Simulation summary

Measurements on GeTe (amorphous) find an optical gap of 0.7 eV (298 K, Tauc gap). We ran HSE06 with spin-orbit coupling on germanium telluride (Pnma, orthorhombic) and found that its calculated bandgap is 0.47 eV.
As measured, MgCuSb (F-43m) has a volume of 19.55 Å³/atom (diffraction). We ran r²SCAN on MgCuSb (Pnma, orthorhombic) and found that its volume per atom is 19.6 Å3/atom.
When a (100)-oriented SrGa3Ge surface (I4mm, tetragonal) is calculated with r²SCAN, the surface energy γ is 0.60 J/m^2.
When Cu2ZnSiTe2Se2 (C2, monoclinic) (temperature: 600, bands: hse06, doping: 19) is calculated with Boltzmann transport at a constant relaxation time (r2SCAN's bands fitted to HSE06's, with spin-orbit coupling), the Seebeck coefficient at 600 K and an electron concentration of 10¹⁹ cm⁻³ in the constant relaxation time approximation is -272 μV K⁻¹, the electron inertial (conductivity) effective mass at 600 K for n = 10¹⁹ cm⁻³ is 0.23 mₑ, the Fermi surface complexity factor at an electron concentration of 10¹⁹ cm⁻³ and 600 K is 2.3, the peak thermoelectric power factor (PF) for electrons at 600 K with a constant relaxation time of 10 fs is 15.8 μW/(cm K²), the doping-optimised n-type power factor along the most favourable axis at 600 K for a 10 fs scattering time is 17.8 μW/(cm K²) and the n-type power factor anisotropy at 600 K (best-axis peak over worst-axis value at the same doping) is 1.5.
When TlSn2Se3 (P-3m1, trigonal) is calculated with r2SCAN+rVV10, the width of the hyperbolic energy window is 0.00 eV, the C* (CIE L*C*h) is 2, the CIE L* is 76, the a* (CIE 1976 L*a*b*) is -1, the b* color value (+ yellow, − blue) is -2 and the lowest principal plasma energy is 3.63 eV.
We ran r²SCAN on a (010)-oriented Li4Ca3Si2N6 surface (C2/m, monoclinic) and found that its surface energy γ is 1.13 J/m^2.
When Fe11Ti5O24 (P1) is calculated with r2SCAN+U, the total magnetic moment per atom is 0.50 Bohr magnetons per atom.
Experimentally, GaN (P63mc) has a formation enthalpy of -160 kJ/mol, or -0.81 eV/atom (298 K, thermochemical tables). When rock-salt gallium nitride (Fm-3m, cubic) is calculated with HSE06, the E_form is -0.08 eV/atom.
We ran a photodiode's simulation (drift-diffusion, with HSE06's gap and AMSET on r2SCAN's bands) on SrGa4O7 (C2/c, monoclinic) (remark: for evenly absorbed light, since the calculation absorbs none) and found that its PD bandwidth is 0.20 GHz and its J_sat is 38.1 A/cm².
We ran r²SCAN on HgCd2O3 (R-3m, rhombohedral) and found that its r2SCAN phonon thermal conductivity in the a direction at 300 K from Boltzmann transport theory is 5.12 W/m-K, its b-axis κl at T = 300 K obtained by solving the BTE with the r²SCAN functional is 5.12 W/m-K, its lattice contribution to the c-axis thermal conductivity at 300 K from Boltzmann transport theory at the r2SCAN level is 6.95 W/m-K, its phonon MFP at 50% of cumulative κL at 300 K from the Boltzmann transport equation with r2SCAN is 30.0 nm, its κL (avg., isotopically pure, 300 K, r2SCAN-BTE) is 5.77 W/m-K and its four-phonon scattering rate of heat-carrying phonons normalized to their total rate at 300 K (Boltzmann equation, r2SCAN functional) is 8.4 %.
When NdBr2Cl (Pm, monoclinic) is calculated with the Bethe-Salpeter equation (on r2SCAN's bands), the BSE binding energy of the lowest singlet exciton is 0.560 eV, the energy of the lowest singlet exciton relative to the lowest triplet is 122.1 meV, the oscillator strength of the first bright exciton along its strongest polarization direction is 0.6 per nm³, the total oscillator strength f_tot of the first bright exciton is 0.21 per nm³, the energy difference ΔE between the first non-dark singlet state and the lowest singlet state is 0.000 meV and the energy offset ΔE of the lowest optically bright exciton from the lowest singlet state is 217 meV.
We ran a photodiode's simulation (drift-diffusion, with HSE06's gap and AMSET on r2SCAN's bands) on Ge3MoO6 (C2/c, monoclinic) and found that its PD bandwidth is 4.11 GHz, its efficiency-bandwidth product is 4.11 GHz and its J_sat is 996.0 A/cm².
When MgAl2Te4 (I-4, tetragonal) is calculated with r²SCAN, the mass per unit volume is 4.24 g/cc, the energy above the convex hull of competing phases is -12 meV per atom and the cohesive energy per atom is 3.28 eV/atom.
We ran AMSET without the carriers' screening of phonons (r2SCAN's bands fitted to HSE06's, with spin-orbit coupling) on HgIn4P4S (I-4, tetragonal) (temperature: 900, bands: hse06, carriers: holes, doping: 19) and found that its AMSET thermopower at 900 K for 10¹⁹ cm⁻³ hole doping is 518 μV K⁻¹, its p-type PF_max (AMSET, 900 K) is 32.5 μW/(cm K²), its (S²σ)_max for hole doping along the highest-PF axis (AMSET, T = 900 K) is 35.3 μW/(cm K²), its thermoelectric power factor (PF) anisotropy ratio, best/worst axis, with hole doping optimized for the best axis (AMSET, T = 900 K) is 1.1 and its p-type zT_max at 900 K for an assumed κ_lat is 1.53.
When CuZn2GaTe4 (I-42m) is calculated with AMSET without the carriers' screening of phonons (r2SCAN's bands fitted to HSE06's, with spin-orbit coupling), the hole mobility at 900 K (AMSET) is 36 cm² V⁻¹ s⁻¹, the p-type PF_max (AMSET, 900 K) is 25.3 μW/(cm K²), the AMSET thermopower at 900 K for 10¹⁹ cm⁻³ hole doping is 416 μV K⁻¹, the p-type zT_max at 900 K for an assumed κ_lat is 1.17, the AMSET-calculated p-type mobility at 900 K along the axis with the second-highest mobility is 35 cm² V⁻¹ s⁻¹ and the Fröhlich scattering rate for holes in the pristine material at 900 K is 84.3 per ps.
When BiNiIO6 (P-31c, trigonal) is calculated with r²SCAN, the incompressibility is 140 GPa.
When Zr2Zn (I4/mmm, tetragonal) is calculated with r²SCAN, the volume per atom is 20.4 Å3/atom.
When Mn3Rh13 (Amm2, orthorhombic) is calculated with r²SCAN, the mass per unit volume is 11.36 g/cc, the energy above the convex hull of competing phases is 22 meV per atom, the cohesive energy per atom is 5.18 eV/atom and the N(EF) is 1.19 per eV per atom.
We ran r²SCAN on KCu2NbSe4 (Ama2, orthorhombic) and found that its shear modulus of elasticity is 10 GPa and its Young's modulus is 27 GPa.
When ScPt2Si (Cmcm, orthorhombic) is calculated with r²SCAN, the total magnetic moment per atom is 0.00 Bohr magnetons per atom.
When lanthanum gallium garnet (Ia-3d, cubic) is calculated with HSE06, the total magnetic moment per atom is 0.00 Bohr magnetons per atom.
When a (100)-oriented Ce4N3F surface (Cmmm, orthorhombic) is calculated with r²SCAN, the surface energy γ is 1.24 J/m^2.
When ScInN2 (P-4m2, tetragonal) is calculated with r²SCAN, the E_form is -0.96 eV/atom.
We ran r2SCAN, static, by perturbation theory on Ag2Ga2TeSe3 (C2) and found that its maximum co-polarised NLO coefficient d in the static limit is 101.83 pm/V and its powder average of the second-order non-linear coefficient d at zero frequency is 62.531 pm/V.
When a (001)-oriented TbTiO3F surface (C2/m, monoclinic) is calculated with r²SCAN, the surface energy γ is 0.69 J/m^2.
We ran revTPSS on V5Cr (Cmmm, orthorhombic) and found that its volume per atom is 12.7 Å3/atom.
When the (110) surface of GaAs3O6 (Cmc21) is calculated with r²SCAN (remark: perhaps lowered by a distortion), the surface energy γ is 0.08 J/m^2.
When Mg3MoO6 (R3, rhombohedral) is calculated with r²SCAN, the r2SCAN phonon thermal conductivity in the a direction at 300 K from Boltzmann transport theory is 6.74 W/m-K, the b-axis κl at T = 300 K obtained by solving the BTE with the r²SCAN functional is 6.74 W/m-K, the lattice contribution to the c-axis thermal conductivity at 300 K from Boltzmann transport theory at the r2SCAN level is 6.15 W/m-K, the phonon MFP at 50% of cumulative κL at 300 K from the Boltzmann transport equation with r2SCAN is 37.2 nm, the κL (avg., isotopically pure, 300 K, r2SCAN-BTE) is 6.64 W/m-K and the four-phonon scattering rate of heat-carrying phonons normalized to their total rate at 300 K (Boltzmann equation, r2SCAN functional) is 4.3 %.
When Cu2TcBr6 (R-3) is calculated with r²SCAN, the E_form is -0.50 eV/atom.
We ran r2SCAN+rVV10 on Y10In3Bi3 (P-62m, hexagonal) and found that its ratio of the two largest principal plasma energies (smaller/larger) is 1, its solar absorptivity of a planar surface is 51 %, its visible light transmittance of a film 10 nm thick is 30 %, its plasmonic figure of merit −ε′/ε″ at 633 nm is 0.00, its reflectivity at 633 nm is 50 % and its polarization-dependent reflectance difference (633 nm) is 1 points.
When TlSbO3 (R-3, rhombohedral) is calculated with optB86b-vdW, the E_form is -1.33 eV/atom.
When InAl3As4 (P-43m, cubic) is calculated with r²SCAN, the mass per unit volume is 4.26 g/cc, the energy above the convex hull of competing phases is 11 meV per atom and the cohesive energy per atom is 3.64 eV/atom.